Computed values

At the PBEsol level, GaAlPSb [Pmm2, orthorhombic] shows an atomic volume of 24.3 Å³ per atom.
According to PBEsol, CoAgAl2 [P4/mmm, tetragonal] (-3% biaxial strain in the (001) plane, other dimensions held) has a density of electronic states g(E) within roughly 0.2 eV on either side of the Fermi level of 0.372 states/eV per atom, a DOS spin polarization near E_F of 12.42 %, a largest local magnetic moment (spin contribution) of 0.411 Bohr magnetons, an energy relative to the unstrained structure of 26.59 meV atom⁻¹ and an average in-plane stress (tensile positive) of -11.24 GPa.
At the PBE0@PBE level, WMoO6 [P21, monoclinic] (+1.5% uniaxial strain along [010]) shows a calculated band-gap energy of 3.60 eV.
According to PW91, cubic perovskite strontium titanate (+2% uniaxial strain along [110], other dimensions held) has a harmonic mean of the directional hole effective masses of 1.206 m₀, an energy relative to the unstrained structure of 4.350 meV atom⁻¹ and an applied uniaxial stress (σ > 0 for tension) of 5.986 GPa.
At the PBEsol level, Ga6InAlN8 [P-42m, tetragonal] (-0.5% biaxial strain in the (001) plane) shows an atomic volume of 11.7 Å³ per atom.
At the PBEsol level, Sn3CGe2 [Cm, monoclinic] (remark: doubtful: the result may have an error that comes from the set-up or the analysis) shows a mean distance between the Sn site and its first-shell neighbors of 2.385 Å.
According to CHGNet 0.3.0 (machine-learned potential), Sc2GaAlN4 [P3m1, trigonal] (+0.8% biaxial strain in the (0001) plane) has an energy relative to the unstrained structure of 1.057 meV atom⁻¹ and an average in-plane stress (tensile positive) of 1.606 GPa.
According to PBE+D3(BJ), SbTaAs2Cl2 [P3m1, trigonal] (at 8 GPa) has an a of 3.090 Å, a unit-cell edge length c of 13.53 Å, a density of 7.769 g cm⁻³, a mean nearest-neighbour distance of 2.696 Å, a shortest Sb–X distance (X in the first shell) of 2.782 Å and a distance from antimony to the furthest atom in its first coordination sphere of 2.911 Å.
At the PBE level, Zr2SiGe [Pmmm, orthorhombic] (on the lattice of Ti2SiGe) (remark: doubtful) shows a density of states at the Fermi level of 0.367 states/eV per atom.
At the PBEsol level, Bi2Sb2P3Cl3 [Cm, monoclinic] shows a mean distance between the Cl site and its first-shell neighbors of 2.722 Å.
At the Tersoff (force field) level, SiGe [R3m, rhombohedral] shows an atomic volume of 21.3 Å³ per atom.
According to WC, parascandolaite (potassium magnesium fluoride) has a ν (Hill average) of 0.232, a polycrystalline longitudinal sound velocity of 6.503 km s⁻¹, a shear sound speed (polycrystalline) of 3.841 km s⁻¹ and a Θ_D (elastic) of 542.5 K. In the lab, it shows a Poisson's ratio of 0.233 (cubic perovskite, 293 K, Hill average of single-crystal elastic constants, ultrasonic pulse), a longitudinal speed of sound of 6.62 km/s (perovskite structure, polycrystal), a transverse speed of sound of 3.938 km/s (perovskite, single crystal, 298 K, Hill average of single-crystal constants, ultrasonic pulse) and a Debye temperature of 547 K (295 K, from elastic constants, from the room-temperature average sound velocity listed by Poirier).
According to PBEsol, RuAsP [Pmn21, orthorhombic] (-2.25% uniaxial strain along [001]) has an energy relative to the unstrained structure of 10.55 meV atom⁻¹ and an applied uniaxial stress (σ > 0 for tension) of -9.732 GPa.
At the PBE level, V2GeSn [P3m1, trigonal] shows a lowest Γ-point phonon frequency excluding acoustic modes (imaginary reported as negative) of 142.6 1/cm.
According to PBEsol, PbCdSb4O12 [P-31m, trigonal] has a density of 6.740 g cm⁻³, a mean nearest-neighbour distance of 2.047 Å, an a of 5.288 Å, a unit-cell edge length c of 10.16 Å and a mean bond length between the Cd site and its 6 nearest neighbours of 2.328 Å.
At the r²SCAN level, η-Hf3N2 [R-3m] (+2% biaxial strain in the (0001) plane, other dimensions held) shows a density of electronic states g(E) within roughly 0.2 eV on either side of the Fermi level of 0.252 states/eV per atom, an energy relative to the unstrained structure of 17.59 meV atom⁻¹ and an average in-plane stress (tensile positive) of 9.868 GPa.